First-principles data

wurtzite ZnTe (P63mc); DD-r²SCANH with spin-orbit coupling; calculated band gap: 2.33 eV; vs experiment: ZnTe (P63mc): band gap 2.3 eV (nanostructure, micro-photoluminescence of single nanowires at room temperature)
NiRhAs6 (C2/m); DFT (r2SCAN); elongation of the equilibrium shape: 1.01; flatness of the equilibrium shape: 1; share of the equilibrium shape on its main form of face: 18 %; mean surface energy of the equilibrium shape: 0.86 J/m²; formation energy of a 5 nm particle: -0.192 eV per atom; sphericity of the equilibrium shape: 0.94
TlDyTe4 (P4/nbm); r²SCAN+rVV10; bulk modulus: 37 GPa
SnFeAg₂Se₄(110) surface (#31); DFT (r2SCAN); surface energy: 0.26 J/m2
BiPd₆Mg₅ (#65); DFT (r2SCAN); volume: 16.6 Å³/atom
Sc₃Sb₂Se (#71), temperature: 1200; PET-MAD, by classical dynamics; mean linear thermal expansion from 300 K to 1200 K in dynamics under a universal potential: 14.5 10⁻⁶/K
Mo₂ZnO₄ (#46); DFT (r2SCAN); formation energy: -1.79 eV/atom
SrAl(HAsO₄)(AsO₄)·2H₂O (#4); hybrid DFT (HSE06); calculated band gap: 5.84 eV